* CdGe4Se5 (I4/mmm): optPBE-vdW heat of formation -0.29 eV/atom
* Mg2HgZn2Se5 (R3m): HSE06 hybrid DFT computed bandgap 1.50 eV
* Fe$_5$CoNi$_6$ (Cmmm, No. 65): PET-OMat-S (machine-learned potential) Voigt–Reuss–Hill shear modulus 85.72 GPa, Young's modulus (Voigt–Reuss–Hill average) 221.3 GPa, Poisson's ratio (Hill) 0.291, longitudinal acoustic velocity (polycrystalline average) 5.824 km/s, S-wave velocity of the polycrystalline material 3.162 km/s, θ$_D$ from elastic constants 470.3 K
* CuNbO3 (C2/m), +4.5% uniaxial strain along [100]: DFT (PBEsol) energy difference ΔE with respect to the unstrained lattice 5.563 meV/atom, uniaxial stress (+ tensile, − compressive) 3.246 GPa
* Ba$_2$IrPdO$_6$ (Fm$\bar{3}$m, No. 225): CHGNet 0.3.0 (machine-learned potential) average volume per atom 14.6 Å^3/atom
* MnTiSb$_2$ (P$\bar{3}$m1, No. 164): HSE12 softest optical mode frequency at q = 0 (negative if unstable) 125.4 cm-1
* RbMnSe$_2$ (I$\bar{4}$m2, No. 119): DFT (PBEsol) heat of formation -0.62 eV/atom
* CdZn5SSe5 (P3m1), -2.4% uniaxial strain along [11-20]: DFT (PBEsol) effective mass of electrons 0.10 mₑ
* Ba3SrPo4 (Pm-3m): r2SCAN meta-GGA computed smallest direct gap 1.866 eV
* HfZrC2 (P4/mmm): r2SCAN meta-GGA (remark: without LO-TO splitting) ω$_{max}$(Γ) 569 cm-1
* BeCuGaS$_3$ (Cc, No. 9): MACE-MPA-0+D3(BJ) (machine-learned potential) Voigt–Reuss–Hill shear modulus 38.32 GPa, Young's modulus (Voigt–Reuss–Hill average) 99.99 GPa, Poisson's ratio (Hill) 0.305, longitudinal acoustic velocity (polycrystalline average) 5.886 km/s, S-wave velocity of the polycrystalline material 3.120 km/s, θ$_D$ from elastic constants 405.6 K
* InGaSSe, sheet: WC effective mass of electrons 0.30 mₑ
* HfMn2Cu (P4/mmm): DFT (PBEsol) theoretical density 10.54 g/cm³, mean nearest-neighbor separation 2.596 angstrom, lattice parameter along the a axis 3.108 angstrom, unit cell dimension c 5.738 angstrom, Mn-site bond length averaged over the 13 nearest neighbours 2.775 angstrom
* Sc4CdCu2Zn (R-3m): DFT-LDA D(E) averaged from about 0.2 eV below to about 0.2 eV above E$_F$ 0.891 states/eV per atom
* MnGa$_4$ (Im$\bar{3}$m, No. 229): DFT (PBEsol) (remark: not the ground state) lattice parameter along the a axis 5.511 angstrom, theoretical density 6.622 g/cm³, mean nearest-neighbor separation 2.387 angstrom, d$_{min}$(Mn–first shell) 2.387 angstrom, maximum first-shell Mn–neighbour separation r$_{max}$ 2.387 angstrom [lab value: a = 5.596 Å (cubic PtHg4 type, 300 K, powder X-ray diffraction)]
* La$_2$AgAuO$_4$ (P$\bar{1}$, No. 2), +1% axial strain in the [010] direction: PBEsol+D3(BJ) (remark: doubtful) direction-averaged hole mass m$_h$ (harmonic mean) 0.853 mₑ
* Mo$_3$C$_2$ (Cmcm, No. 63), in the unit cell of Fe$_3$C$_2$: rev-vdW-DF2 D(E) averaged from about 0.2 eV below to about 0.2 eV above E$_F$ 0.328 states/eV per atom
* La2PdCuO6 (R-3), +3% biaxial strain in the (0001) plane: DFT (PBEsol) D(E) averaged from about 0.2 eV below to about 0.2 eV above E$_F$ 0.558 states/eV per atom, energy difference ΔE with respect to the unstrained lattice 17.33 meV/atom, mean in-plane normal stress in the tension-positive convention 7.762 GPa
* LiCa$_2$RuO$_6$ (I4/m, No. 87): r2SCAN+SOC D(E) averaged from about 0.2 eV below to about 0.2 eV above E$_F$ 0.313 states/eV per atom, maximum atom-resolved spin moment 0.729 μB, maximum magnitude of the site-projected orbital moment 0.082 μB
* Co$_3$Pt$_3$Cu (Cm, No. 8): EAM (force field) Voigt–Reuss–Hill shear modulus 54.60 GPa, Young's modulus (Voigt–Reuss–Hill average) 150.7 GPa, Poisson's ratio (Hill) 0.380, longitudinal acoustic velocity (polycrystalline average) 4.257 km/s, S-wave velocity of the polycrystalline material 1.871 km/s, θ$_D$ from elastic constants 270.6 K
* Ba$_5$Bi$_2$OTe (P4/mmm, No. 123): HSE06 hybrid DFT average volume per atom 39.3 Å^3/atom
* SnMo$_3$Se$_2$Te$_6$ (P3m1, No. 156): DFT-LDA (remark: doubtful: it includes the strain energy of another functional's geometry) heat of formation -0.25 eV/atom
* ordered Ge$_2$Se$_{2.5}$S$_{0.5}$ (C2/m, No. 12): MACE-MPA-0 (machine-learned potential) (remark: doubtful: it relaxed to a cell whose proportions differ from the given one's by over 8%; without LO-TO splitting) ω$_{max}$(Γ) 230 cm-1
* Lu$_3$IrO$_6$ (R$\bar{3}$, No. 148): MACE-MPA-0 (machine-learned potential) B$_0$ 155 GPa